Simulation summary

GLLB-SC predicts that FOSc in Pmmn, orthorhombic has a computed smallest direct gap of 7.746 eV.
HSE06+D3(BJ) predicts that ScOBr in Pmmn has a computed smallest direct gap of 4.927 eV.
DD-PBE0 gives C<sub>10</sub>H<sub>6</sub>O<sub>6</sub> in C2/c, monoclinic (external pressure of 3 GPa) a computed smallest direct gap of 4.354 eV.
HSE06 hybrid DFT gives Cd2Mg4Se3Te3 in P3m1 a computed smallest direct gap of 1.581 eV.
B1WC predicts that NaO<sub>4</sub>SbTl<sub>2</sub> in I-4, tetragonal has a computed smallest direct gap of 3.123 eV.
GW (G0W0 from r2SCAN) predicts that GeSi<sub>5</sub> in Fmm2, orthorhombic (cell parameters taken from SnSi<sub>5</sub>) has a computed smallest direct gap of 0.751 eV.
HSE06 hybrid DFT gives Pb2ZrTiN4 in P4mm a computed smallest direct gap of 1.168 eV.
DD-r2SCANH+SOC predicts that CdPb<sub>2</sub>S<sub>2</sub>Se in Imm2, orthorhombic (strained +1.5% in shear between [001] and [100]) has a computed smallest direct gap of 1.074 eV.
DFT (PBEsol) gives O<sub>2</sub>Si in P2<sub>1</sub>2<sub>1</sub>2<sub>1</sub>, orthorhombic a computed smallest direct gap of 5.551 eV. In the lab, O2Si (P42/mnm) shows an optical gap of 8.75 eV (single crystal, 290 K, optical absorption threshold).
DSH predicts that C<sub>7</sub>H<sub>4</sub>NiO<sub>2</sub>S<sub>7</sub> in C2/c, monoclinic has a computed smallest direct gap of 1.192 eV.
DD-RSH-CAM predicts that BaO<sub>3</sub>Sn<sub>2</sub> in C2/c, monoclinic has a computed smallest direct gap of 2.612 eV.
AM05 gives BCaO<sub>5</sub>Sb in P3<sub>1</sub>21, trigonal a computed smallest direct gap of 1.487 eV.
LDA+U predicts that BaNiO2 in P3_121 (spins 120° order) has a computed smallest direct gap of 1.688 eV.
DFT-LDA gives Hf<sub>3</sub>S<sub>5</sub>Se in Cm, monoclinic (strained +2.25% in shear between [010] and [100]) a computed smallest direct gap of 0.949 eV. When unstrained Hf3S5Se (alloy, P-3m1) is measured, the band gap is 1.73 eV (300 K, optical absorption edge).
DFT (PBEsol) predicts that Ca<sub>2</sub>O<sub>8</sub>Si<sub>3</sub> in C2/m, monoclinic (cell parameters taken from Ca<sub>2</sub>Ge<sub>3</sub>O<sub>8</sub>) has a computed smallest direct gap of 4.029 eV.
HSE06+D3(BJ) predicts that C<sub>30</sub>H<sub>12</sub>O<sub>4</sub> in P-1, triclinic (external pressure of 6 GPa) has a computed smallest direct gap of 1.674 eV. Experiment gives C30H12O4 (P-1) an optical gap of 2.2 eV (film, UV-vis absorption onset).
r2SCAN meta-GGA predicts that C6H16O14 in P-1 (at 4 GPa) has a computed smallest direct gap of 6.212 eV.
GW (G0W0 from HSE06) gives epsilon-InSe a computed smallest direct gap of 1.570 eV. Experiment gives it a band gap of 1.31 eV (4 K, near-band-edge photoluminescence peak).
DD-PBE0 predicts that C6H8N2O2 in P21/c (at 4.5 GPa) has a computed smallest direct gap of 4.095 eV.
DFT (PBEsol) gives NaAlSiS4 in I-4 a computed smallest direct gap of 3.922 eV.
MS2 gives CdPbSSe in R3m (on the lattice of MgPbSSe) a computed smallest direct gap of 1.187 eV.
HSE06+D3(BJ) predicts that HfS<sub>4</sub>Se<sub>2</sub>Ti<sub>2</sub> in P-3m1, trigonal (cell parameters taken from HfZr<sub>2</sub>S<sub>4</sub>Se<sub>2</sub>) has a computed smallest direct gap of 1.076 eV and a median energy of the optical transitions of 3.528 eV.
r2SCAN0 gives O<sub>6</sub>Pd<sub>2</sub>Ti in P-31m, trigonal a computed smallest direct gap of 3.459 eV.
HSE06+D3(BJ) gives C6H6BrN in P21/m a computed smallest direct gap of 4.883 eV.